KCuC2 (P42/mmc): theory against experiment

Lattice constant a
- calculated, DFT (r2SCAN): 4.887 Å
- calculated, hybrid DFT (HSE06): 4.92 Å
- measured: 4.928 Å (4 K, time-of-flight neutron powder diffraction)
- measured: 4.91 Å (298 K, time-of-flight neutron powder diffraction)